Within PET-MAD-S 1.6 (machine-learned potential), orthorhombic CZSiS (+1.5% axial strain in the [001] direction) is found to have a volume of 18.1 Å³ per atom. Measurements on unstrained Cu2ZnSiS4 (Pmn21) find a volume of 18.26 Å³/atom (296 K, diffraction).

CuSbTe [C2/c] was studied in PBEsol (remark: doubtful: two programs disagree under PBEsol), where its volume equals 23.2 Å³ per atom.

Within HSE06, Pt2Au [P-3m1, No. 164] is found to have a volume of 15.9 Å³ per atom.

galena (lead sulphide) was studied in rVV10 (remark: without LO-TO splitting), where its highest zone-center phonon equals 62 cm⁻¹. Measurements on it find a highest zone-centre phonon of 65 cm⁻¹ (at 300 K).